Q: What does DFT (PBEsol) give for Cl replacing Se (Cl_Se) in rhombohedral MgPbSSe in R3m (dopant: Cl, 14.3%)?
A: The theoretical width of the largest electronic gap close to E_F is 0.754 eV and the theoretical E_LUMO − E_HOMO is 0.000 eV.

Q: What does HSE06@PBE give for M'-yttrium orthotantalate?
A: The theoretical width of the largest electronic gap close to E_F is 5.934 eV and the theoretical E_LUMO − E_HOMO is 5.934 eV.
In the lab, it shows an optical gap of 5.1 eV (at an unstated temperature, from absorption and luminescence, on a powder).

Q: What does revPBE give for Si replacing B (Si_B) in zincblende boron monophosphide (substituted fraction x = 1/27)?
A: The theoretical width of the largest electronic gap close to E_F is 1.312 eV and the theoretical E_LUMO − E_HOMO is 0.000 eV.
In experiments on undoped BP (zinc blende, F-43m), the band gap is 2.0 eV.

Task: estimate the hybrid DFT (HSE06) result for monoclinic MgZnCl4 in C2/m (+1.6% equibiaxial strain in (100) ∥ hexagonal {0001}).
Answer: theoretical width of the largest electronic gap close to E_F 5.803 eV and theoretical E_LUMO − E_HOMO 5.803 eV

Task: estimate the DFT (LDA) result for orthorhombic dicalcium silicide.
Answer: theoretical width of the largest electronic gap close to E_F 0.247 eV and theoretical E_LUMO − E_HOMO 0.247 eV
When it is measured, the band gap is 0.9 eV (298 K, from conductivity slope or optical absorption edge, not stated which).

Q: What does DFT (PBE) give for Ge replacing P (Ge_P) (site 1 of 3) in orthorhombic In6P5As in C222 (dopant: Ge, 20%)?
A: The theoretical width of the largest electronic gap close to E_F is 0.202 eV and the theoretical E_LUMO − E_HOMO is 0.000 eV.

Task: estimate the hybrid DFT (HSE06) result for Ag substituting for Zn (site 4 of 4) in Mg3Zn5O8 in Cm (1 in 10).
Answer: theoretical width of the largest electronic gap close to E_F 1.555 eV, theoretical E_LUMO − E_HOMO 0.891 eV, net spin magnetization integrated over the cell 1 μ_B and largest atomic spin magnetic moment 0.362 μ_B

Q: What does DFT (r2SCAN) give for La5YO9 in Cm?
A: The theoretical width of the largest electronic gap close to E_F is 4.284 eV and the theoretical E_LUMO − E_HOMO is 4.284 eV.

Q: What does HSE06@PBE give for Se substituting for S in zinc-blende ZnS in F-43m (1 in 16)?
A: The theoretical width of the largest electronic gap close to E_F is 3.230 eV and the theoretical E_LUMO − E_HOMO is 3.230 eV.
In experiments on undoped ZnS (sphalerite, F-43m), the band gap is 3.67 eV.

Task: estimate the r2SCAN+rVV10 result for F replacing O (F_O) (next to 1 Zr) in tetragonal lead zirconate titanate 50/50 in P4mm (substituted fraction x = 1/18).
Answer: theoretical width of the largest electronic gap close to E_F 3.017 eV and theoretical E_LUMO − E_HOMO 0.000 eV

Task: estimate the r2SCAN+rVV10 result for Co replacing Ru (Co_Ru) in marcasite-type ruthenium diphosphide in Pnnm (substituted fraction x = 1/8).
Answer: theoretical width of the largest electronic gap close to E_F 0.263 eV and theoretical E_LUMO − E_HOMO 0.263 eV
In experiments on undoped RuP2 (Pnnm), the optical gap is 0.8 eV (298 K).

Q: What does DFT (PBE) give for S substituting for N in ScAlN2 in R-3m (1 in 14)?
A: The theoretical width of the largest electronic gap close to E_F is 0.879 eV and the theoretical E_LUMO − E_HOMO is 0.000 eV.

Q: What does DFT (LDA) give for MgZn3O4 in P3m1?
A: The theoretical width of the largest electronic gap close to E_F is 1.214 eV and the theoretical E_LUMO − E_HOMO is 1.214 eV.
In experiments on Mg0.25Zn0.75O (alloy, wurtzite, P63mc), the band gap is 3.8 eV (film, 300 K, optical absorption).

Task: estimate the DFT (PBEsol) result for Sb replacing As (Sb_As) (next to 1 Al and 3 Ga) in CuPt-ordered GaAlAs2 (substituted fraction x = 1/14).
Answer: theoretical width of the largest electronic gap close to E_F 0.840 eV and theoretical E_LUMO − E_HOMO 0.840 eV

Q: What does BLYP give for a neutral vacancy on the Sr sublattice (V_Sr) in rhombohedral SrFe2HfO6 in R3 (simulation box of 40 atoms)?
A: The theoretical width of the largest electronic gap close to E_F is 0.427 eV and the theoretical E_LUMO − E_HOMO is 0.427 eV.

Task: estimate the hybrid DFT (HSE06) result for tetragonal Sc2BiO4Cl in P4/mmm.
Answer: theoretical width of the largest electronic gap close to E_F 3.542 eV and theoretical E_LUMO − E_HOMO 3.542 eV

Task: estimate the HSE06@PBE result for the neutral H interstitial (H_i) in trigonal LiBaGaF6 in P312 (simulation box of 27 atoms).
Answer: theoretical width of the largest electronic gap close to E_F 5.026 eV, theoretical E_LUMO − E_HOMO 5.026 eV, net spin magnetization integrated over the cell 1 μ_B and largest atomic spin magnetic moment 0.262 μ_B

Task: estimate the HSE06@PBE result for monoclinic Mg5ZnO6 in P2/m.
Answer: theoretical width of the largest electronic gap close to E_F 5.258 eV and theoretical E_LUMO − E_HOMO 5.258 eV

Q: What does r2SCAN+rVV10 give for GeBiSbS4 in R3m?
A: The theoretical width of the largest electronic gap close to E_F is 0.298 eV and the theoretical E_LUMO − E_HOMO is 0.298 eV.

Task: estimate the PBE+D3(BJ) result for SrMg2Sb2 in P-3m1.
Answer: theoretical width of the largest electronic gap close to E_F 1.124 eV and theoretical E_LUMO − E_HOMO 1.124 eV

Task: estimate the hybrid DFT (HSE06) result for a neutral Se-on-Mo antisite (Se_Mo) in trigonal WMoS3Se in P3m1 (simulation box of 24 atoms).
Answer: theoretical width of the largest electronic gap close to E_F 0.678 eV and theoretical E_LUMO − E_HOMO 0.245 eV

Q: What does r2SCANh give for a neutral vacancy on the S sublattice (V_S) (site 1 of 4) in orthorhombic WMo3S8 in Pmm2 (simulation box of 24 atoms)?
A: The theoretical width of the largest electronic gap close to E_F is 0.789 eV and the theoretical E_LUMO − E_HOMO is 0.789 eV.

Task: estimate the DFT (PBEsol) result for Zn replacing Ga (Zn_Ga) (site 1 of 4) in rhombohedral Ga4PAs3 in R3m (dopant: Zn, 6.25%).
Answer: theoretical width of the largest electronic gap close to E_F 0.600 eV and theoretical E_LUMO − E_HOMO 0.000 eV
Measurements on Ga4PAs3 (alloy, F-43m) find a band gap of 1.72 eV (film, photoluminescence).

Q: What does PBE0 give for a neutral vacancy on the N sublattice (V_N) (site 5 of 8) in monoclinic GeSi2N4 in Pm (simulation box of 28 atoms) (remark: doubtful: the run may have ended in a false, metastable or unconverged electronic or spin state)?
A: The theoretical width of the largest electronic gap close to E_F is 2.159 eV, the theoretical E_LUMO − E_HOMO is 0.000 eV, the net spin magnetization integrated over the cell is 0.250 μ_B and the largest atomic spin magnetic moment is 0.052 μ_B.

Q: What does HSE06@PBE give for N replacing O (N_O) (next to 2 Ge and 1 Sn) in monoclinic ZrSnGeSiO8 in Pm (dopant: N, 6.25%)?
A: The theoretical width of the largest electronic gap close to E_F is 2.914 eV, the theoretical E_LUMO − E_HOMO is 2.914 eV, the net spin magnetization integrated over the cell is 1 μ_B and the largest atomic spin magnetic moment is 0.311 μ_B.

Q: What does DFT (LDA) give for Al substituting for Si (site 3 of 4) in SiO2 in C2 (12.5% Al)?
A: The theoretical width of the largest electronic gap close to E_F is 5.726 eV and the theoretical E_LUMO − E_HOMO is 0.126 eV.
Measurements on undoped SiO2 (phase not stated) find a band gap of 8.8 eV.

Task: estimate the r2SCAN+rVV10 result for a neutral vacancy on the S sublattice (V_S) in orthorhombic CdZnSSe in Pmm2 (biaxial ε_∥ = +0.75% on (100) ≡ {100}_tet, 32 atoms/cell).
Answer: theoretical width of the largest electronic gap close to E_F 1.934 eV and theoretical E_LUMO − E_HOMO 1.934 eV
Measurements on Cd0.5Zn0.5S0.5Se0.5 (wurtzite, P63mc) find a band gap of 2.43 eV (film, 300 K, optical transmission).

Q: What does DFT (r2SCAN) give for a neutral Hg-on-Zn antisite (Hg_Zn) in trigonal Hg3Zn3Se3Te2S in P31m (simulation box of 36 atoms)?
A: The theoretical width of the largest electronic gap close to E_F is 0.311 eV and the theoretical E_LUMO − E_HOMO is 0.311 eV.

Task: estimate the hybrid DFT (HSE06) result for S substituting for Cl in Mg2PCl in P-6m2 (1 in 8).
Answer: theoretical width of the largest electronic gap close to E_F 2.095 eV and theoretical E_LUMO − E_HOMO 0.000 eV

Q: What does MS2 give for rhombohedral CdZnS2 in R3m?
A: The theoretical width of the largest electronic gap close to E_F is 1.738 eV and the theoretical E_LUMO − E_HOMO is 1.738 eV.

Q: What does BLYP give for tetragonal InBN2 in P-4m2?
A: The theoretical width of the largest electronic gap close to E_F is 0.909 eV and the theoretical E_LUMO − E_HOMO is 0.909 eV.

Q: What does DFT (r2SCAN) give for a neutral vacancy on the N sublattice (V_N) (next to 1 Ge, 2 Si and 1 Zr) in rhombohedral ZrSnGeSi3N8 in R3m (simulation box of 28 atoms)?
A: The theoretical width of the largest electronic gap close to E_F is 1.015 eV and the theoretical E_LUMO − E_HOMO is 0.543 eV.